Simulation summary

compound & space group & case & lab value & method & bulk elastic modulus [GPa] \\
\hline
Hf₃MoNb₂N₆ & P3̄m1, trigonal & - & - & MACE-MPA-0 (machine-learned potential) & 263 \\
Li₂TlPb & Fm3̄m, cubic & - & - & DFT-PBE & 30 \\
AuCu3-type YIn₃ & Pm3̄m, cubic & - & - & DFT (r2SCAN) & 60 \\
fluorite-type LaH2 & Fm-3m & - & bulk modulus 66.7 GPa (at room temperature, by high-pressure x-ray diffraction) & DFT-PBEsol & 67 \\
strontium aluminum tantalate & P4/mmm, tetragonal & on the lattice of Ba2AlTaO6 & - & MACE-MPA-0 (machine-learned potential) & 117 \\
C15 CaNi₂ & - & - & - & PET-OMat-S (machine-learned potential) & 92 \\
rock salt germanium monoselenide & - & - & GeSe (Pnma): bulk modulus 37.9 GPa & rVV10 & 57 \\
TiNbN2 & P3m1 & - & - & MACE-MPA-0 (machine-learned potential) & 224 \\
Al₃N₂P & P3m1, trigonal & - & - & MACE-MPA-0 (machine-learned potential) & 141 \\
platinum monosilicide & Pm3̄m, cubic & - & - & DFT-PBEsol & 206 \\
ordered NbAs₀.₂₅P₀.₇₅ & C2, monoclinic & - & - & PET-OMat-S (machine-learned potential) & 178 \\
KCo₂Mg₉ & P6/mmm, hexagonal & - & - & MACE-MPA-0 (machine-learned potential) & 24 \\
gold & Fm3̄m, cubic & - & bulk modulus 167 GPa (fcc, ultrasonic) & DFT-PBE & 138 \\
Ti₄TaCN₄ & Imm2, orthorhombic & - & - & SevenNet-0 (machine-learned potential) & 284 \\
WMo₂ & Fmmm, orthorhombic & on the lattice of NbMo2 & - & PET-MAD-S 1.6 (machine-learned potential) & 200 \\
LiAu3 & Pm-3m & - & - & SevenNet-l3i5 (machine-learned potential) & 98 \\
rhombohedral lanthanum aluminum oxide & - & - & bulk modulus 177 GPa (rhombohedral perovskite, XRD) & PET-OMat-S (machine-learned potential) & 181 \\
Li₂HfN₂ & P3̄m1, trigonal & - & - & MACE-MPA-0 (machine-learned potential) & 150 \\
GaB3P4 & P-43m & - & - & DFT-PBEsol & 139 \\
TiCo₆Si₆ & P6/mmm, hexagonal & - & - & SevenNet-l3i5 (machine-learned potential) & 212 \\
praseodymium mononitride & Fm3̄m, cubic & - & - & DFT-PBE & 119 \\
ordered Ba₀.₅Sr₀.₅ZrO₃ & Pmm2, orthorhombic & - & - & MACE-MPA-0 (machine-learned potential) & 143 \\
ordered AlTe₀.₅Se₀.₅ & R3m, rhombohedral & - & - & PBE+D3(BJ) & 28 \\
K2Na2OI2 & I4/mmm & - & - & DFT-PBEsol & 18 \\